Simulation summary

Formula, Symmetry, Case, measured, Functional, Remark, Result
Ni5S7O, Cm, -, -, DFT (r2SCAN), -, density 4.577 g/cm³; mean distance to the nearest neighbour 2.126 Å; lattice constant a 10.66 Å; lattice constant b 6.405 Å; lattice constant c 5.733 Å; β of the conventional cell 98.40 °
Rh5Ga2Ge, Pbam, "neutral Ga vacancy, 32-atom cell, μ_i = μ_i(pure element)", -, r2SCAN+rVV10, doubtful: it includes the strain energy of another functional's geometry, formation energy 3.46 eV
Ga5AlP5As, P3m1, "neutral As-on-Ga antisite (site 3 of 5), 48-atom cell", -, DFT-PBEsol, -, computed gap between filled and empty levels 0.098 eV
Ir12CoNi2, I4/m, -, -, vdW-DF-cx, -, net magnetic moment 0.14 μB per atom
(010)-oriented Sc3Co2Si4 surface, C2/m, slab thickness = 3.9 Å, -, DFT-PBEsol, -, work function 3.35 eV
Ca6ZnGa, I4/mmm, -, -, MACE-MPA-0 (machine-learned potential), -, formation energy -0.19 eV per atom
KLiZnO2, C2/m, "Cd substituting for Zn, 1 in 6", -, PBE0, -, computed widest gap near the Fermi level 4.396 eV; computed gap between filled and empty levels 4.396 eV
Cd2ZnS2Te, Cm, -, -, hybrid DFT (HSE06), -, computed band gap 0.49 eV
ScAuAl, P-62c, -, -, DFT (r2SCAN), -, density of states within about 0.4 eV of the Fermi level 0.428 states/eV per atom
ScHfIr2, P4/mmm, -, -, TM, -, density of states within about 0.2 eV of the Fermi level 0.449 states/eV per atom; mean Fermi velocity 5.341 10⁵ m/s
(10-10)-oriented BaSr2Ag6 surface, P6/mmm, slab thickness = 21.4 Å, -, DFT (r2SCAN), -, computed band gap 0.00 eV
CdSnZnO3, P21/m, "Ga substituting for Zn, 1 in 4", -, rVV10, -, substitution energy -0.54 eV
Pd5Al3, Pbam, "substitutional Sn on the Al site (8-fold site), site fraction 1/12", -, DFT-PBEsol, -, density of states within about 0.4 eV of the Fermi level 0.348 states/eV per atom
WPt6Cu, P4/mmm, "substitutional Pd on the Pt site (next to 4 Cu and 8 Pt), site fraction 1/24", -, hybrid DFT (HSE06), -, substitution energy 0.02 eV
(100)-oriented Zr6MoAg surface, C2/m, slab thickness = 7.0 Å, -, hybrid DFT (HSE06), -, computed band gap 0.00 eV
(010)-oriented MgZn3S4 surface, Cm, slab thickness = 5.8 Å, "Zn0.75Mg0.25S (alloy, P63mc): band gap 3.95 eV (film, 300 K, optical transmission)", hybrid DFT (HSE06), -, computed smallest direct gap 3.941 eV
CaGeO3 wollastonite, P-1, "Cd substituting for Ge (site 2 of 3), 1 in 6", -, DFT (r2SCAN), -, lattice constant a 7.352 Å; lattice constant b 7.700 Å; lattice constant c 8.042 Å; mean distance from the doped site to its 4 nearest neighbours 2.135 Å; change in volume per atom 0.947 %
Au6Si, P4/mmm, "neutral Au vacancy (site 2 of 3), 28-atom cell, Si-rich", -, DFT-PBEsol, -, formation energy 0.52 eV
CaZn2Sb2, P-3m1, -, volume 25.50 Å³/atom (diffraction), DFT-PBEsol, -, volume 24.8 Å³ per atom
Cu2GeSTe2, Cm, "neutral Ge vacancy, 30-atom cell, μ_i = μ_i(pure element)", -, hybrid DFT (HSE06), doubtful: it includes the strain energy of another functional's geometry, formation energy 1.62 eV
Al2AsSb, Cm, -, -, PBEsol+D3(BJ), -, density of states within about 0.4 eV of the Fermi level 0.323 states/eV per atom
CuTa2O6, Imm2, -, -, hybrid DFT (HSE06), -, volume 12.1 Å³ per atom
Mg2Sc3Cu, P4/mmm, "substitutional Ag on the Mg site, site fraction 1/8", -, DFT-PBEsol, -, density of states within about 0.4 eV of the Fermi level 1.026 states/eV per atom
SnCo3Ge2, P6/mmm, -, -, hybrid DFT (HSE06), -, density of states within about 0.4 eV of the Fermi level 0.246 states/eV per atom